NiGa (Cmcm)
functional: r2SCAN meta-GGA
formation energy: -0.24 eV per atom
experiment: NiGa (Pm-3m): formation enthalpy = -89.81 kJ/mol, or -0.4654 eV/atom (powder, 298 K, direct synthesis calorimetry)